Computed values

## MnLa2MgO6 (#148)
r2SCAN meta-GGA results
magnetization M: 0.30 μ_B/atom

## (0 1 0)-oriented Cd3LiRbO4 surface (#8), film thickness 3.7 Å
DFT (PBEsol) results
average nearest-neighbor distance ⟨dNN⟩: 2.051 Å
separation of the film's two opposite outermost atomic planes: 4.452 Å
smallest interatomic separation: 1.859 Å

## La2YNi (Pnma), neutral La interstitial, 32-atom cell, from the pure elements
HSE06 hybrid DFT results
remark: doubtful: it includes the strain energy of another functional's geometry
formation energy E_f: 2.81 eV

## Y4Al3GaO12 (P-1)
HSE06 hybrid DFT results
ρ: 5.603 g/cc
average nearest-neighbor distance ⟨dNN⟩: 1.973 Å
lattice parameter along the a axis: 5.187 Å
cell parameter along the b axis: 5.386 Å
c-axis length: 7.408 Å
average nearest-neighbor distance around Ga (CN = 6): 1.974 Å

## (1 1 0)-oriented AlCo2Si surface (#225), film thickness 7.9 Å
HSE06 hybrid DFT results
calculated bandgap energy: 0.00 eV

## (0 1 0)-oriented Fe11Si surface (#65), film thickness 17.7 Å
rMS-RPBEl results
density of states within about 0.2 eV of the Fermi energy: 0.918 states/eV per atom
spin polarisation of the electronic states near the Fermi level: -7.78 %
maximum site-projected spin moment: 2.704 μ_B

## (1 1 0)-oriented γ-FeSi2 surface, film thickness 9.4 Å
TM results
work function Φ: 4.80 eV
experiment: FeSi2 (Cmce): work function 4.7 eV (film, ultraviolet photoelectron spectroscopy)

## (1 1 0)-oriented Cu3SbTe4 surface (#31), film thickness 11.1 Å
HSE06 hybrid DFT results
work function Φ: 5.40 eV